Formula; Space group; Theory; Result; measured
tetragonal PbCs2BrI5; #107; PET-OMAD-S (machine-learned potential); volume 42 Å³ per atom; -
rhombohedral AuNaC2N2; #148; DFT-PBE; mean electron mass 0.31 electron masses; -
B3 zinc(II) oxide; -; DFT-PBE; volume 12 Å³ per atom; ZnO (P63mc): volume = 11.90 Å³/atom (293 K, diffraction)
hexagonal B2NAs; #187; rev-vdW-DF2; "density 3.142 g/cm³; mean distance to the nearest neighbour 1.763 Å; lattice constant a 3.054 Å; lattice constant c 7.233 Å; mean distance from the As site to its 3 nearest neighbours 1.763 Å"; -